{"compound": "tin tantalum oxide (SnTa2O6)", "space_group": "R3m", "method": "r2SCAN", "energy of formation [eV/atom]": -2.72}
{"compound": "Ni15Ge2O19", "space_group": "P-31m", "method": "r2SCAN+U", "energy of formation [eV/atom]": -1.27}
{"compound": "scandium titanium nitride (ScTiN2)", "space_group": "R-3m", "method": "r2SCAN", "energy of formation [eV/atom]": -2.06}
{"compound": "magnesium gold gallium silicide (Mg4AuGaSi)", "space_group": "P4/mmm", "method": "r2SCAN", "energy of formation [eV/atom]": -0.24}
{"compound": "barium zinc gallium nitride (Ba4ZnGaN4)", "space_group": "C2/m", "method": "optB86b-vdW", "energy of formation [eV/atom]": -0.62}
{"compound": "Ni9Pt intermetallic", "space_group": "I4/mmm", "method": "r2SCAN", "energy of formation [eV/atom]": 0.14, "expt.": "Pt0.1Ni0.9 (alloy, Fm-3m): formation enthalpy = -0.0282 eV/atom (298 K, solid solution, from solid Pt and Ni)"}
{"compound": "beryllium niobium oxide (Be2Nb2O7)", "space_group": "P-1", "method": "HSE06", "energy of formation [eV/atom]": -2.65}
{"compound": "Rb2AgAu2 intermetallic", "space_group": "Immm", "method": "r2SCAN+rVV10", "energy of formation [eV/atom]": -0.19}
{"compound": "NbNS", "space_group": "P2_13", "method": "r2SCAN+rVV10", "energy of formation [eV/atom]": -1.10}
{"compound": "gallium aluminum oxide (Ga5Al7O16)", "space_group": "P6_3/mmc", "method": "r2SCAN", "energy of formation [eV/atom]": -2.72}
{"compound": "GeSiB2As4O13", "space_group": "P1", "method": "HSE06", "energy of formation [eV/atom]": -1.77}
{"compound": "copper oxoselenite (Cu2O(SeO3))", "space_group": "C2/m", "method": "r2SCAN+U", "energy of formation [eV/atom]": -0.80}
{"compound": "CuPt-ordered InGaP2", "space_group": "R3m", "method": "HSE06", "energy of formation [eV/atom]": -0.39}
{"compound": "cadmium zinc sulfide (CdZnS4)", "space_group": "P2_1/c", "method": "r2SCAN", "energy of formation [eV/atom]": -0.49}
{"compound": "yttrium titanium oxide (Y2Ti3O9)", "space_group": "Pnma", "method": "r2SCAN", "energy of formation [eV/atom]": -3.54}
{"compound": "Mg2InO2(BO3)", "space_group": "P2/m", "method": "PBEsol", "energy of formation [eV/atom]": -2.35}
{"compound": "AlSnF5", "space_group": "P21/c", "method": "r2SCAN", "energy of formation [eV/atom]": -3.22}
{"compound": "sodium platinum phosphide (Na2Pt3P)", "space_group": "R-3m", "method": "r2SCAN", "energy of formation [eV/atom]": -0.58}
{"compound": "potassium gallium vanadium oxide (K3Ga2V3O12)", "space_group": "C2/c", "method": "r2SCAN+U", "energy of formation [eV/atom]": -2.32}
{"compound": "zinc gallium telluride (Zn9Ga4Te11)", "space_group": "Pm", "method": "r2SCAN+rVV10", "energy of formation [eV/atom]": -0.45}
{"compound": "Cd17Ge2Te17", "space_group": "Pmm2", "method": "r2SCAN+rVV10", "energy of formation [eV/atom]": -0.45}
{"compound": "MgTaVRh3Sb3", "space_group": "Cm", "method": "SCAN", "energy of formation [eV/atom]": -0.69}
{"compound": "indium gallium selenide (InGa3Se4)", "space_group": "P6_3mc", "method": "r2SCAN+rVV10", "energy of formation [eV/atom]": -0.65}
{"compound": "burnt lime (CaO)", "space_group": "P6_3/mmc", "method": "HSE06", "energy of formation [eV/atom]": -2.92, "expt.": "CaO (Fm-3m): formation enthalpy = -635 kJ/mol (298 K, Kubaschewski thermochemical tables)"}
{"compound": "SrCuBSe3", "space_group": "P6_3/m", "method": "HSE06", "energy of formation [eV/atom]": -0.87}
{"compound": "Ti2O3", "space_group": "Immm", "method": "r2SCAN", "energy of formation [eV/atom]": -3.16, "expt.": "Ti2O3 (R-3c): formation enthalpy = -1521 kJ/mol (298 K, Kubaschewski thermochemical tables)"}
{"compound": "Sr4PbO5", "space_group": "I4", "method": "r2SCAN", "energy of formation [eV/atom]": -2.62}
{"compound": "sodium lanthanum iron oxide (NaLa2FeO6)", "space_group": "P2_1/c", "method": "r2SCAN+U", "energy of formation [eV/atom]": -2.66}
{"compound": "nickel beryllium silicide (NiBeSi)", "space_group": "F-43m", "method": "r2SCAN", "energy of formation [eV/atom]": -0.24}
{"compound": "RhIr2 intermetallic", "space_group": "Pnma", "method": "HSE06", "energy of formation [eV/atom]": 0.09}
{"compound": "CoGeNb2O8", "space_group": "C2/m", "method": "r2SCAN+U", "energy of formation [eV/atom]": -2.43}
{"compound": "Cd4OS3", "space_group": "Pmn2_1", "method": "r2SCAN", "energy of formation [eV/atom]": -0.89}